1. RhSi [P21/c, No. 14]: revPBE+D3 average volume per atom 12.6 Å³/atom; vs observed: volume = 13.04 Å³/atom (diffraction)
2. cubic Ag2WO4: r2SCAN meta-GGA average volume per atom 14.6 Å³/atom
3. InP: r2SCAN+D4 shear modulus (isotropic average) 34.4 GPa, aggregate Young's modulus 88.8 GPa, Poisson's ratio (polycrystalline average) 0.289, elastic modulus C11 99.8 GPa, elastic modulus C12 55.5 GPa, elastic modulus C13 55.5 GPa; vs observed: shear modulus = 33 GPa, Young's modulus = 89 GPa, Poisson's ratio = 0.36, C11 = 102.2 GPa (single crystal, 298 K), C12 = 56 GPa
4. brucite Mg(OH)2 [P-3m1]: r2SCAN+rVV10 (remark: the highest of several in any direction) Γ-point LO phonon wavenumber 3817 1/cm
5. γ-Ni31Si12: HSE06+D3 unit-cell parameter a 6.487 Å, lattice constant c 12.015 Å; vs observed: a = 6.671, c = 12.288 Å (hexagonal, X-ray diffraction)
6. AuCu3-type LaPd3: vdW-DF3-opt2 E_f -0.82 eV atom⁻¹
7. marcasite-type FeSe2 [Pnnm, No. 58]: revTPSS B0 129 GPa; vs observed: bulk modulus = 121.6 GPa (marcasite type (ferroselite), single crystal, 298 K, second-order Birch-Murnaghan fit to 46 GPa, X-ray diffraction under pressure)
8. WOF4 [P-1, No. 2]: revPBE+D3 (remark: D3 may have made this false) calculated band-gap energy 4.54 eV
9. Tl2BiP2S7 [C2/c, No. 15]: optB88-vdW E_f -0.42 eV atom⁻¹
10. rock-salt AgCl [Fm-3m]: DFT (PBEsol) elastic modulus C33 77.2 GPa, elastic modulus C44 4.7 GPa, elastic modulus C66 4.7 GPa; vs observed: C44 = 6.25 GPa (NaCl structure, single crystal, 298 K)
11. α-CaSiN2: optB86b-vdW E_f -1.40 eV atom⁻¹
12. inverse spinel MgFe2O4 [Imma, No. 74]: BEEF-vdW magnetization M 0.00 μ_B/atom; vs observed: MgFe2O4 (spinel, Fd-3m): saturation moment per atom = 0.157 μB